Simulation summary

Mg4Nb2O9 (P63/m) was studied in HSE06, where its volume equals 11 Å³/atom. When Mg4Nb2O9 (P-3c1) is measured, the volume is 10.79 Å³/atom (diffraction).
Within rev-vdW-DF2, GeSi4C (P3m1) is found to have a volume of 17 Å³/atom.
vanadium pentoxide (Pnma, #62) was studied in PBEsol, where its volume equals 13 Å³/atom. In experiments on V2O5 (Pmmn), the volume is 12.80 Å³/atom (292 K, diffraction).
Se₂Cl (C2/m, #12) was studied in r2SCAN+D3(BJ), where its volume equals 26 Å³/atom.
ZnSr₄ (I4/mmm, #139) (biaxially strained by -1.2% in the (100) plane) was studied in PET-OMAD-S (machine-learned potential), where its volume equals 41 Å³/atom.
Within WC, PtPbH6 (R-3m) is found to have a volume of 10 Å³/atom.
Within rev-vdW-DF2, HfSn2Se6 (R-3) (-2% biaxial strain in the (0001) plane) is found to have a volume of 26 Å³/atom.
Within PET-OMat-S (machine-learned potential), YMnFeSi2 (C2) is found to have a volume of 15 Å³/atom.
MnFe15 (Pm-3m) was studied in r2SCAN (remark: doubtful: the run may have ended in a false, metastable or unconverged electronic or spin state), where its volume equals 12 Å³/atom.
Within PBEsol, MnAl2Ge (Cmcm) (no spin) is found to have a volume of 14 Å³/atom.
Within HSE06, PtHf₂Si₂ (C2/m, #12) is found to have a volume of 17 Å³/atom.
AlTa₅ (C2/m, #12) was studied in BEEF-vdW, where its volume equals 18 Å³/atom.
SnC₂N₄ (Pn3̄m, #224) was studied in B1WC, where its volume equals 27 Å³/atom.
IrRuNb₂O₈ (Imm2, #44) was studied in PBEsol, where its volume equals 11 Å³/atom.
CaPdP (P63/mmc) (+2% biaxial strain in the (10-10) plane) was studied in PET-OMat-S (machine-learned potential), where its volume equals 21 Å³/atom.
SnZn₃Co₄ (I4/mmm, #139) was studied in SevenNet-0 (machine-learned potential), where its volume equals 13 Å³/atom.